Calculated properties

spinel CoCr₂O₄
functional: r2SCAN meta-GGA
max. atomic spin moment m_s: 2.846 μB

MnCdTe2 (R3m)
functional: LAK
remark: not the ground state
max. atomic spin moment m_s: 4.404 μB

ScCr2Ge2 (P2/c)
functional: GGA-PBE
max. atomic spin moment m_s: 2.580 μB

ordered Cd₀.₅Zn₀.₅Fe₂O₄ (Pmmn, No. 59)
functional: PBE+U
max. atomic spin moment m_s: 4.280 μB

CoMgF4 (Cmmm)
functional: LAK
max. atomic spin moment m_s: 2.787 μB

Li2V3SeO8 (R-3m)
functional: r2SCAN meta-GGA
max. atomic spin moment m_s: 1.700 μB

TiHf₂NbO₈ (C2/m, No. 12)
functional: HSE03
max. atomic spin moment m_s: 0.666 μB

La₂NiGeO₆ (P4/mmm, No. 123)
functional: AM05
remark: doubtful
max. atomic spin moment m_s: 0.398 μB

Li₂MnF₆ (P3̄1m, No. 162)
functional: GGA-PBEsol
max. atomic spin moment m_s: 2.370 μB
ΔE (vs. P3̄m1 phase): -8.71 meV per atom

Ca₃CoNiO₆ (R3̄c, No. 167)
functional: PBE+U
max. atomic spin moment m_s: 1.770 μB

Hg2CuTi-type Ti₂CoSi
functional: RPBE
max. atomic spin moment m_s: 1.410 μB

K₂MgCrF₆ (I4/mmm, No. 139), at 5 GPa
functional: r2SCAN meta-GGA
max. atomic spin moment m_s: 3.730 μB

CuCrSbO₄ (Imma, No. 74)
functional: r2SCAN meta-GGA
max. atomic spin moment m_s: 2.830 μB

GaCoO₃ (Pm3̄m, No. 221)
functional: revPBE
remark: doubtful
max. atomic spin moment m_s: 1.088 μB

TiCrO₄ (Pmn2₁, No. 31), +1.5% [010]/[001] shear strain
functional: HSE06 hybrid DFT
max. atomic spin moment m_s: 1.737 μB

trirutile Fe₂TeO₆
functional: PBE+U
max. atomic spin moment m_s: 4.300 μB
experiment: ordered moment 4.35 μB (for Fe, 3 K, neutron powder diffraction)